Computed values

antifluorite Cu2Se / PBE+D4 / c11: 95.60 GPa / c12: 97.73 GPa / c44: 2.91 GPa
Co2 P1 in Fm-3m, cubic / PET-OMat-S (machine-learned potential) / heat of formation: -0.59 eV per atom [experiment: Co2 P1 (Pnma): formation enthalpy = -45 kcal/mol, or -0.65 eV/atom (298 K)]
Ge1 O2 in P63/mmc, hexagonal / PBE / mean atomic volume: 22.0 A^3/atom [experiment: Ge1 O2 (P42/mnm): volume = 9.26 Å³/atom (diffraction)]
Al2 Ga1 In3 Sb6 in Cm, monoclinic, -1.2% [100] uniaxial strain / PBEsol / mean atomic volume: 31.6 A^3/atom
As2 Cd1 Si1 in R3m, rhombohedral, (0001) biaxial strain, ε = -2.4% / PET-MAD-S 1.6 (machine-learned potential) / mean atomic volume: 24.2 A^3/atom
Cs1 O6 Te2 in Fd-3m, cubic / MACE-MPA-0 (machine-learned potential) / minimum optical phonon frequency ω_min at the Γ point (imaginary modes negative): 59.00 1/cm
Bi1 Se2 Tl1 in R-3m, rhombohedral / PET-OMat-S (machine-learned potential) / minimum optical phonon frequency ω_min at the Γ point (imaginary modes negative): 38.42 1/cm
C4 Nb1 Si3 in P3m1, trigonal / PET-OMAD-S (machine-learned potential) / minimum optical phonon frequency ω_min at the Γ point (imaginary modes negative): 41.54 1/cm